## cesium manganese trichloride in R3̄m, -1.5% uniaxial strain parallel to [11̄00]
PBEsol results
remark: not the ground state
electron effective mass: 1.42 m_e

## TaWS₃Te in P3m1
PBEsol results
remark: doubtful: it includes the strain energy of another functional's geometry
formation energy: -0.75 eV/atom

## tetragonal PTO, +2% (110) biaxial strain
HSE06 results
theoretical band gap: 2.93 eV

## PbHg₅SeTe₅ in P3m1
MS2 results
theoretical band gap: 0.00 eV

## GeZr₂O₆ in C2
RPBE results
volume: 21.3 Å³/atom

## FeCoNi in I4mm, at 16 GPa
PBE results
magnetic moment: 1.56 μB/atom
observed: Fe0.333Co0.333Ni0.333 (alloy, Fm-3m) at ambient pressure: saturation moment per atom 1.702 μB (5 K, SQUID magnetometry)

## germanium monoselenide in P6₃mc, at a pressure of 2 GPa
GLLB-SC results
hole mass (harmonic mean over directions): 0.305 m_e

## Ca6AgIn in P-6m2
MACE-MPA-0 (machine-learned potential) results
remark: without LO-TO splitting
highest zone-center phonon: 197 cm-1

## VAsCl in P3m1
r2SCAN results
magnetic moment: 0.30 μB/atom

## SrTi₂HfO₆ in P4/mmm
PBEsol results
formation energy: -2.85 eV/atom

## Zn₃CSe in Pmmm
MACE-MPA-0 (machine-learned potential) results
shear modulus (Hill average): 18.10 GPa
Young's modulus (Hill average): 48.64 GPa

## Al₂Ga₂NAs₃ in Pm
GFN1-xTB (tight binding) results
volume: 19.7 Å³/atom

## NbTiSi₄ in F222
r2SCAN results
density of states within about 0.2 eV of the Fermi level: 0.246 states/eV per atom

## PbMgS₂ in R3m
LDA results
theoretical band gap: 1.13 eV

## CsCl-type RuSi in Pm-3m
LDA results
remark: doubtful
density of states within about 0.2 eV of the Fermi level: 0.111 states/eV per atom

## Pb₃SnTi₂O₉ in P4mm, -1% (001) biaxial strain
PBEsol results
theoretical band gap: 1.61 eV